Simulation summary

1. RaCdO2 [I4/mcm]: DFT (r2SCAN) crystal density 8.06 g/cc, E_coh 3.89 eV per atom
2. aluminum niobium oxide (AlNb3O6) [P1, no. 1]: DFT (r2SCAN) net magnetization 0.0 μB per atom
3. lithium strontium chromium selenide (Li2SrCr2Se5) [P3m1, no. 156]: DFT (r2SCAN) volume per atom 22 Å^3/atom
4. copper iridium oxide (CuIr2O5) [P63/mmc, no. 194]: DFT (r2SCAN) formation enthalpy -0.6 eV per atom
5. In [P6/mmm], no spin: DFT (r2SCAN) crystal density 7.04 g/cc, E_coh 2.38 eV per atom, DOS at EF 0.553 per eV per atom; vs measured: In (distorted fcc, I4/mmm): density 7.3 g/cm³; In (tetragonal, I4/mmm): cohesive energy 2.52 eV per atom
6. nickel dithiocyanate [C2/m, no. 12]: hybrid DFT (HSE06) calculated energy gap 3.0 eV; vs measured: band gap 2.5 eV (powder, diffuse reflectance)
7. barium iridium telluride (BaIrTe3) [Pnma, no. 62]: r²SCAN+rVV10 volume per atom 30 Å^3/atom
8. rhodium zinc antimonide (RhZn3Sb3) [Pnma, no. 62]: r²SCAN+rVV10 formation enthalpy -0.1 eV per atom
9. gold gallium silicide (Au2GaSi2) [P21/m, no. 11]: DFT (r2SCAN) formation enthalpy -0.1 eV per atom
10. copper indium oxide (CuInO) [P3, no. 143]: DFT (r2SCAN) net magnetization 0.0 μB per atom
11. Fe3Ga2 intermetallic [R-3m, no. 166]: DFT (r2SCAN) crystal density 7.44 g/cc, energy relative to the most stable decomposition products 64 meV per atom, E_coh 3.99 eV per atom, DOS at EF 0.48 per eV per atom
12. Fe2SeS2 [C2/m, no. 12]: r²SCAN+rVV10 formation enthalpy -0.4 eV per atom
13. CsFe3W2O11 [P321]: r²SCAN+U formation enthalpy -1.9 eV per atom
14. B2SeS2 [P-4m2, no. 115]: r²SCAN+rVV10 formation enthalpy -0.2 eV per atom
15. chromium sulfide (Cr5S8) [C2/m, no. 12]: PBEsol+DMFT at 600 K with a fixed double counting magnetic-ion character at the poorer band edge in DMFT, set to 0 if gapless or if a wide band determines the gap 0.00 %, DMFT lasting moment m averaged over the Cr sites 2.86 μ_B
16. Al3MoSi2O10 [Pm]: hybrid DFT (HSE06) calculated energy gap 3.5 eV
17. Sc2SbTe5 [C2/m]: r²SCAN+rVV10 crystal density 5.57 g/cc, energy relative to the most stable decomposition products 38 meV per atom, E_coh 3.87 eV per atom
18. AgAl2O4 [Pnnm]: DFT (r2SCAN) calculated minimum vertical gap between the valence and conduction bands 0.93 eV
19. zinc titanium telluride (ZnTi2Te4) [Cm, no. 8]: PBEsol+DMFT at 600 K with a fixed double counting, paramagnetic energy gap from paramagnetic DMFT 0.0 eV, DMFT mass enhancement 1.72, γ per formula unit (DMFT) 33.8 mJ/(mol K²), largest unscreened (instantaneous) local moment along one axis within DMFT 1.71 μ_B, largest long-time local moment (z component, paramagnetic DMFT) 0.66 μ_B
20. BaY3InSi2 [Pmmn]: PET-OMat, harmonic, on a structure that the potential relaxed and DFT didn't lowest Γ-point optical phonon frequency from a machine-learned potential (negative if imaginary) 24 cm^-1, MLIP highest zone-center phonon frequency without the non-analytical correction 328 cm^-1, lowest phonon frequency at cell-doubling wavevectors from a machine-learning potential (negative if imaginary) -38 cm^-1, most negative phonon frequency (MLIP, 0 if no imaginary modes) -38 cm^-1, maximum phonon frequency (machine-learning potential) 331 cm^-1
21. chalcopyrite ZnGeP2 [I-42d]: r²SCAN+rVV10 volume per atom 20 Å^3/atom; vs measured: volume 20.05 Å³/atom (diffraction)
22. barium manganese hafnium oxide (Ba4Mn2Hf2O11) [P42/mmc, no. 131]: DFT (r2SCAN) net magnetization 0.0 μB per atom
23. CuCoGeO4 [Imma, no. 74]: r²SCAN+U+rVV10 volume per atom 10 Å^3/atom
24. Sr3Mo2Al3 intermetallic [Cmcm, no. 63]: DFT (r2SCAN) volume per atom 27 Å^3/atom